[r²SCAN] OsTlCl6 [R-3m]: largest local spin magnetic moment μ_spin = 1.839 μ_B
[r²SCAN] rhombohedral Al2MnO6Ti [#146], +0.5% (0001) biaxial strain (remark: not the ground state): largest local spin magnetic moment μ_spin = 4.228 μ_B, E_strained − E_unstrained = 0.735 meV/atom, mean in-plane stress σ_∥ (positive = tensile) = 2.466 GPa
[GGA-PBEsol] CuRhF6 [P-31c]: largest local spin magnetic moment μ_spin = 0.740 μ_B
[HSE] tetragonal CoFO [#92], up-up-down-down antiferromagnetic order: largest local spin magnetic moment μ_spin = 1.758 μ_B, E − E(parallel-spin start) = -18.93 meV per Co atom
[HSE] monoclinic AlFeNa2O4 [#10]: largest local spin magnetic moment μ_spin = 4.199 μ_B
[HSE] tetragonal BaFe2O6Sr [#123], shear strain of +4.5% between the [001] and [100] directions: largest local spin magnetic moment μ_spin = 3.739 μ_B
[HSEsol] tetragonal Fe2S6Te [#136], pressurized to 10 GPa: largest local spin magnetic moment μ_spin = 1.304 μ_B
[MS1] trigonal F6InSbV [#143], up-up-down magnetic order: largest local spin magnetic moment μ_spin = 2.664 μ_B, ΔE vs. the state converged from a ferromagnetic initial guess = -0.303 meV per V atom
[GGA-PBEsol] NaCuMnTeSe [P3m1]: largest local spin magnetic moment μ_spin = 3.978 μ_B
[GGA-PBEsol] orthorhombic CaCoF5 [#71] (remark: doubtful: it relaxed to a cell whose proportions differ from the given one's by over 8%): largest local spin magnetic moment μ_spin = 2.917 μ_B
[HSE] NiMoO4 [Cmcm], spins 90° spiral: largest local spin magnetic moment μ_spin = 1.709 μ_B, energy relative to the FM-initialized state = -4.168 meV per Ni atom [measured: NiMoO4 (C2/m): ordered moment 1.62 μB (for Ni, 1.5 K, neutron powder diffraction)]
[PBEsol+SOC] La6IrO12 [R-3]: largest local spin magnetic moment μ_spin = 1.302 μ_B, maximum magnitude of the site-projected orbital moment = 0.116 μ_B
[HSE] tetragonal Cs2CuF4 [#139]: largest local spin magnetic moment μ_spin = 0.838 μ_B
[GGA-PBEsol] CsRb2MnO4 [I-42m]: largest local spin magnetic moment μ_spin = 1.395 μ_B
[r²SCAN] monoclinic Ag4Fe2SSe7Sn2 [#6], pressurized to 2 GPa: largest local spin magnetic moment μ_spin = 3.350 μ_B
[r²SCAN+D4] tetragonal O [#136], pressurized to 4 GPa: largest local spin magnetic moment μ_spin = 0.829 μ_B, median optical transition energy = 15.35 eV
[r²SCAN] MgCdCoAs2O8 [P1], -0.8% biaxial strain in the (001) plane: largest local spin magnetic moment μ_spin = 2.688 μ_B
[r²SCAN] tetragonal Au7CoSi2 [#139], same cell size and shape as CoPt7Si2: largest local spin magnetic moment μ_spin = 1.984 μ_B
[HSE] rhombohedral Cl6FeIn2Pb [#148]: largest local spin magnetic moment μ_spin = 3.620 μ_B
[vdW-DF] trigonal Mg3Mn3Se2Te4 [#156]: largest local spin magnetic moment μ_spin = 4.707 μ_B
[r²SCAN] monoclinic F6SrV [#12], same cell size and shape as SrMoF6: largest local spin magnetic moment μ_spin = 0.964 μ_B
[r²SCAN] β-Mn2V2O7 [C2/m], -2.4% biaxial strain in the (001) plane: largest local spin magnetic moment μ_spin = 4.092 μ_B, E_strained − E_unstrained = 5.757 meV/atom, mean in-plane stress σ_∥ (positive = tensile) = -3.273 GPa [measured: unstrained Mn2V2O7 (alpha, triclinic, P-1): ordered moment 5.19 μB (single crystal, for Mn, 4 K, single-crystal neutron diffraction refinement)]
[MN15] rhombohedral Cl6CoSn [#148]: largest local spin magnetic moment μ_spin = 2.643 μ_B
[r²SCAN] triclinic FeLi6O4 [#1]: largest local spin magnetic moment μ_spin = 3.480 μ_B